Simulation summary

Compound; Space group; Case; Method; Remark; Result; observed
K2SnAs2; Ibam, No. 72; uniaxial [010] strain of -1.6%; HSE06; -; "lattice constant a 7.388 Å; lattice constant b 13.26 Å; lattice constant c 6.948 Å; density 3.384 g/cm³; mean distance to the nearest neighbour 2.914 Å; shortest distance from K to its first shell of neighbours 3.342 Å"; -
SnGe4Te5; Cm, No. 8; uniaxial strain ∥ [100]: +2%, transverse dimensions constant; mBJ; -; calculated band gap 0.4 eV; -
CoAg7; I4/mmm, No. 139; -; HSE06; -; volume 17 Å³ per atom; -
La5Y3Sb8; R-3m; +1.5% biaxial strain in the (0001) plane; PBEsol; -; "energy relative to the unstrained cell 3.345 meV/atom; mean in-plane stress, positive in tension 1.196 GPa"; -
HfVAl2N2; Amm2; -; PBEsol; -; "density 7.053 g/cm³; mean distance to the nearest neighbour 2.021 Å; lattice constant a 2.983 Å; lattice constant b 7.058 Å; lattice constant c 6.965 Å; mean distance from the Al site to its 3 nearest neighbours 2.085 Å"; -
NiAs-type ScTe; P63/mmc; -0.8% uniaxial strain along [11-20]; r²SCAN; -; volume 26 Å³ per atom; -
Cd2Zn4STe2Se3; Cm, No. 8; -3% (001) biaxial strain, out-of-plane dimension fixed; PBEsol; doubtful: two programs disagree under PBEsol; energy relative to the unstrained cell 21.28 meV/atom; -
Ru3CoCu6Al2; Cm; -; PBEsol; -; "shortest distance from Cu to its first shell of neighbours 2.436 Å; longest distance from Cu to its first shell of neighbours 3.144 Å"; -
Sr2FeMoO6; P4/mmm; -; r²SCAN; doubtful; formation energy -2.6 eV per atom; -
ZnBiP; P3m1, No. 156; -; LDA; -; "density of states within about 0.2 eV of the Fermi level 0.371 states/eV per atom; mean Fermi velocity 8.306 10⁵ m/s"; -
Ti3Cr3C4; P3m1, No. 156; -; mBEEF; -; "density of states within about 0.2 eV of the Fermi level 0.400 states/eV per atom; spin polarisation near the Fermi level 38.34 %; largest spin moment on one atom 2.298 μB"; -
Cu2CoI4; Fmm2; +1.5% biaxial strain in the (001) plane; LDA; -; magnetic moment 0.0 μB per atom; -
Co2Cu5Ni5; C2/m, No. 12; using the Co2Pt5Ni5 cell parameters; optPBE-vdW; -; "density of states within about 0.4 eV of the Fermi level 1.290 states/eV per atom; spin polarisation near the Fermi level -57.92 %; largest spin moment on one atom 1.828 μB"; -
In4Ta2O11; P-1, No. 2; -; r²SCAN; -; volume 13 Å³ per atom; -
NaSnCl3; Pm, No. 6; -; SOGGA; -; electron effective mass 0.79 electron masses; -
Hf4CrC2N3; I4mm; on the lattice of Ti4CrC2N3; HSE06; -; calculated band gap 0.0 eV; -
Co4PtAl5; P4/mmm, No. 123; (001) in-plane biaxial strain of +1.6%; SG4; -; volume 12 Å³ per atom; -
Tl4WO5; I4; -; MGGAC; doubtful; hole mass (harmonic mean over directions) 0.708 m_e; -
Na2BaSrB2O6; Cm; -2% biaxial strain in the (100) plane; PBEsol; -; calculated band gap 3.8 eV; -
Li2GeF6; R3, No. 146; -; PBEsol; -; volume 11 Å³ per atom; Li2GeF6 (P321): volume = 10.48 Å³/atom (diffraction)
layered perovskite Sr2Nb2O7; Cmc21, No. 36; uniaxial [001] strain of -2.4%; PBEsol; -; calculated band gap 2.6 eV; unstrained Sr2Nb2O7 (layered perovskite, Cmc21): band gap = 4.0 eV
BaIr; R-3m, No. 166; -; SCAN; -; "density of states within about 0.2 eV of the Fermi level 1.288 states/eV per atom; mean Fermi velocity 2.790 10⁵ m/s"; -
LiVBr4; P2/m, No. 10; ferromagnetic alignment; HSE06; -; largest spin moment on one atom 1.869 μB; -
Mg3P2O8; Cmce; +1% biaxial strain in the (001) plane; PBEsol; doubtful; hole mass (harmonic mean over directions) 2.812 m_e; -
Ta6NbMo5; Immm, No. 71; -; HSEsol; -; calculated band gap 0.0 eV; -
BaSrTi2O6; P4/mmm, No. 123; -; r²SCAN; -; volume 12 Å³ per atom; -
Mn5Zn; Cmmm, No. 65; using the Mn5Al cell parameters; PBEsol; -; "longitudinal speed of sound in a polycrystal 6.035 km/s; transverse speed of sound in a polycrystal 2.989 km/s; elastic Debye temperature 448.4 K"; -
Hf6PbAs2; P3, No. 143; -; MACE-MPA-0 (machine-learned potential); without LO-TO splitting; highest zone-center phonon 249 cm⁻¹; -
Mn2C; I4/mcm, No. 140; -; r²SCAN; -; magnetic moment 1.7 μB per atom; -
In2AgSb; P4/mmm; -; PET-OMat-S (machine-learned potential); doubtful: it relaxed to a cell whose proportions differ from the given one's by over 8%; bulk modulus 51 GPa; -
BaSnF6; Fm-3m, No. 225; (111) in-plane biaxial strain of -1.6%; LDA; -; calculated band gap 5.7 eV; -
In3GaTeSe3; R3m, No. 160; uniaxial [11-20] strain of -2.4%; r2SCAN+rVV10; -; calculated band gap 0.4 eV; -